Calculated properties

[HSE06+BSE] fluorite TiO2 (space group Fm-3m, no. 225): real part of the complex refractive index at 589 nm with excitonic effects = 3.085 [measured: TiO2 (phase not stated): refractive index = 2.584 (single crystal)]
[HSE06+BSE] Zn2SiO4-II, at 7.5 GPa: real part of the complex refractive index at 589 nm with excitonic effects = 1.847 [measured: Zn2SiO4 (willemite, R-3) at ambient pressure: refractive index = 1.7 (at 589 nm)]
[G0W0+BSE] A-type Y2O3 (space group P-3m1, no. 164): real part of the complex refractive index at 589 nm with excitonic effects = 2.114 [measured: Y2O3 (cubic, Ia-3): refractive index = 1.93 (at 589 nm)]
[G0W0+BSE] gahnite (ZnAl2O4), biaxially strained by +3.6% in the (111) plane: real part of the complex refractive index at 589 nm with excitonic effects = 1.811 [measured: unstrained ZnAl2O4 (Fd-3m): refractive index = 1.805 (at 589 nm)]
[HSE06+BSE] Mg2GeO4 (space group I-42d, no. 122), (001)-plane biaxial strain: +3%, cell clamped out of plane: real part of the complex refractive index at 589 nm with excitonic effects = 1.796 [measured: unstrained Mg2GeO4 (Fd-3m): refractive index = 1.769 (powder, at 589 nm, grain immersion in white light)]
[HSE06+BSE] CdHfO3 (space group R-3, no. 148), constrained to the ZnHfO3 lattice: real part of the complex refractive index at 589 nm with excitonic effects = 2.168
[HSE06+BSE] brownmillerite-type Ca2Al2O5, at 8 GPa: real part of the complex refractive index at 589 nm with excitonic effects = 1.881
[G0W0+BSE] GeO2 (space group P2_1/c, no. 14), constrained to the TiO2 lattice: real part of the complex refractive index at 589 nm with excitonic effects = 2.080 [measured: unstrained GeO2 (amorphous): refractive index = 1.607 (at 589 nm)]
[G0W0+BSE] C4H4Cl2 (space group P-1, no. 2), at 1.5 GPa: real part of the complex refractive index at 589 nm with excitonic effects = 1.827
[G0W0+BSE] Si4AsN3O2 (space group P1, no. 1), P1 site ordering, fraction of unlike pairs = 54%: real part of the complex refractive index at 589 nm with excitonic effects = 2.124
[HSE06+BSE] MgGaAlS3Se (space group Cm, no. 8): real part of the complex refractive index at 589 nm with excitonic effects = 2.489
[HSE06+BSE] PbTiO3 (space group Amm2): real part of the complex refractive index at 589 nm with excitonic effects = 2.768 [measured: PbTiO3 (tetragonal, P4mm): refractive index = 2.75 (at 589 nm)]
[HSE06+BSE] Al2SSe2 (space group I4_1md, no. 109), uniaxial strain ε = -3.6% along [110]: real part of the complex refractive index at 589 nm with excitonic effects = 2.370
[G0W0+BSE] HfSi5N8 (space group I-4, no. 82): real part of the complex refractive index at 589 nm with excitonic effects = 2.287
[HSE06+BSE] cubic double perovskite ScPb2TaO6: real part of the complex refractive index at 589 nm with excitonic effects = 2.771 [measured: ScPb2TaO6 (perovskite): refractive index = 2.589 (single crystal, at 457 nm, prism critical angle)]
[G0W0+BSE] ScBN2 (space group P3m1, no. 156): real part of the complex refractive index at 589 nm with excitonic effects = 2.757
[HSE06+BSE] 9R perovskite BaSiO3, (0001)-plane biaxial strain: +1.5%, cell clamped out of plane: real part of the complex refractive index at 589 nm with excitonic effects = 1.976 [measured: unstrained BaSiO3 (P212121): refractive index = 1.67]
[HSE06+BSE] SrCaY4O8 (space group Amm2), +2.4% biaxial strain in the (001) plane: real part of the complex refractive index at 589 nm with excitonic effects = 2.050
[G0W0+BSE] Ca2Ga2O5 (space group Ima2, no. 46), biaxially strained by -2% in the (001) plane: real part of the complex refractive index at 589 nm with excitonic effects = 1.872
[HSE06+BSE] Sr2MgH6 (space group P-3m1, no. 164): real part of the complex refractive index at 589 nm with excitonic effects = 2.360
[HSE06+BSE] KNbO3 (space group Pm-3m, no. 221): real part of the complex refractive index at 589 nm with excitonic effects = 2.614 [measured: KNbO3 (Amm2): refractive index = 2.33 (at 633 nm)]
[G0W0+BSE] paraelectric LiTaO3: real part of the complex refractive index at 589 nm with excitonic effects = 2.395 [measured: LiTaO3 (R3c): refractive index = 2.18 (at 633 nm, zero field)]
[G0W0+BSE] ZnBr2 (space group I-42d, no. 122): real part of the complex refractive index at 589 nm with excitonic effects = 1.941 [measured: ZnBr2 (I41/acd): refractive index = 1.818 (at 589 nm)]
[HSE06+BSE] CaZn2O3 (space group Immm, no. 71), at 15 GPa: real part of the complex refractive index at 589 nm with excitonic effects = 2.061
[HSE06+BSE] K2Li2SeTe (space group P4mm, no. 99): real part of the complex refractive index at 589 nm with excitonic effects = 2.449
[HSE06+BSE] CaS2 (space group Pna2_1, no. 33): real part of the complex refractive index at 589 nm with excitonic effects = 2.685
[HSE06+BSE] TlYbBr3 (space group Pm-3m, no. 221), constrained to the CsYbBr3 lattice: real part of the complex refractive index at 589 nm with excitonic effects = 2.171
[HSE06+BSE] Li2SnGeS4 (space group Cm, no. 8): real part of the complex refractive index at 589 nm with excitonic effects = 3.138
[HSE06+BSE] Ga2SiO5 (space group Pnma, no. 62), at 9 GPa: real part of the complex refractive index at 589 nm with excitonic effects = 1.802
[G0W0+BSE] Zn3Al2Se6 (space group R3, no. 146): real part of the complex refractive index at 589 nm with excitonic effects = 2.612
[HSE06+BSE] ScIn2YN4 (space group Pmm2, no. 25), constrained to the ScGa2YN4 lattice: real part of the complex refractive index at 589 nm with excitonic effects = 2.680
[G0W0+BSE] KYHfTiO6 (space group F-43m, no. 216), at 2 GPa: real part of the complex refractive index at 589 nm with excitonic effects = 2.242